Simulation summary

formula, symmetry, case, functional, remark, total magnetic moment per atom [μB/atom], measured
Sr2Mn2OTe2F2, "I4/mmm, tetragonal", -0.5% axial strain in the [110] direction, EV93, -, 0.00, -
Nb3VAu3, "P-6m2, hexagonal", -, GGA-PBEsol, not the ground state, 0.17, -
AgCuAsO4, "I-4, tetragonal", shear strain of +1.5% between the [100] and [001] directions, HISS, doubtful: it relaxed to a cell whose proportions differ from the given one's by over 8%, 0.14, -
DyCu3Ga2, "P6/mmm, hexagonal", -, GGA-PBEsol, -, 0.80, -
1T-MnSe2, P-3m1, +1.5% biaxial strain in the (0001) plane, MS-PBEl, -, 1.01, "MnSe2 (P-3m1): saturation moment per atom 1.3 μB (monolayer, film, approximate, MBE-grown on GaSe-seeded GaAs)"
VTe2, P-6m2, -1% biaxial strain in the (0001) plane, r2SCAN+rVV10, -, 0.33, -
TiNbO4, I-4m2, +2% uniaxial strain along [001], optB88-vdW+SOC, -, 0.11, -
NiGa2S4, C2/m, -1.5% uniaxial strain along [010], LDA, -, 0.00, -
PtNi, "R-3m, rhombohedral", -, LDA, -, 0.46, "Ni0.5Pt0.5 (alloy, Fm-3m): saturation moment per atom 0.22 μB (average moment per atom)"
MnZnCl2, C2/m, on the lattice of MnHgCl2, HSE, doubtful: it relaxed to a cell whose proportions differ from the given one's by over 8%, 0.00, -
TiBrCl2, P1, -, HSE06+D3(BJ), -, 0.25, -
Pb2Mn2S3Te, "Pm, monoclinic", -, LDA, -, 0.00, -